First-principles data

Zr4S5Se2Te in P3m1 by rev-vdW-DF2 => average volume per atom 24.3 Å3/atom
YLu in P-6m2, superlattice with 3/3 periodicity by MACE-MPA-0 (machine-learned potential) => heat of formation 0.01 eV/atom
HgCu2SbSe2S2 in Fmm2, superlattice with 1/1 periodicity by WC => R at 589 nm 37.60 %, refractive index at 589 nm 3.270, extinction coefficient at 589 nm 1.652, refractive index at 193 nm 1.662, extinction coefficient at 193 nm 1.966
LiMgYAg in Pmm2, superlattice with 2/2 periodicity by r²SCAN-L (remark: doubtful: it includes the strain energy of another functional's geometry) => heat of formation -0.10 eV/atom
Mn2Rh2Co2AlGa in P-4m2, superlattice with 1/1 periodicity by SevenNet-l3i5 (machine-learned potential) => average volume per atom 12.9 Å3/atom
LaCmBr6 in P-6 by PBE0-1/3 => computed E_gap 5.71 eV
Ta2WAl in P4/mmm by DFT-LDA => DOS within ~0.4 eV of E_F 0.604 states/eV per atom
Pt3Rh3Mg4In2 in P4/mmm, 1 + 1 superlattice by r²SCAN => heat of formation -0.68 eV/atom
B2 PdAl in Pm-3m by HSE => DOS within ~0.4 eV of E_F 0.259 states/eV per atom
chalcopyrite CuGaTe2 by r²SCAN => average volume per atom 27.3 Å3/atom
NbCoSi in Pnma by GGA-PBEsol => DOS within ~0.4 eV of E_F 0.536 states/eV per atom
HgP2 in P63/mmc by GGA-PBEsol => average volume per atom 21.3 Å3/atom
YSiGe in P6/mmm, superlattice with 2/2 periodicity by r²SCAN => heat of formation -0.51 eV/atom
MgPtGa in P63/mmc by GGA-PBEsol => DOS within ~0.4 eV of E_F 0.305 states/eV per atom
cubic BaNbO3 by BEEF-vdW => average volume per atom 14.1 Å3/atom [expt.: volume = 13.18 Å³/atom (diffraction)]
Mo2FeCoIr4 in Pmmm, superlattice with 2/2 periodicity by WC => DOS within ~0.4 eV of E_F 0.886 states/eV per atom
La2VWN4 in Pmmm, superlattice with 3/3 periodicity by GGA-PBEsol => heat of formation -1.23 eV/atom
Ti4SnSb in P-3m1, superlattice with 2/2 periodicity by GGA-PBEsol => heat of formation -0.42 eV/atom
cubic Laves phase ZrV2 by DFT-LDA => average volume per atom 15.4 Å3/atom [expt.: volume = 17.09 Å³/atom (diffraction)]
Y2AlSn2 in Immm by BLYP => DOS within ~0.4 eV of E_F 0.551 states/eV per atom
BaSrCa4SeTe5 in C2/m, superlattice with 2/2 periodicity by GGA-PBEsol (remark: doubtful) => electron effective mass 0.35 m_0
full-Heusler Sr2AuBi by DFT-LDA (remark: doubtful: it includes the strain energy of another functional's geometry) => heat of formation -0.86 eV/atom
La2Y2GePTe2 in Cmm2, superlattice with 2/2 periodicity by GGA-PBEsol => average volume per atom 28.0 Å3/atom
Mg2LaSmCu4 in P-6m2, 1 + 1 superlattice by GGA-PBEsol => heat of formation -0.11 eV/atom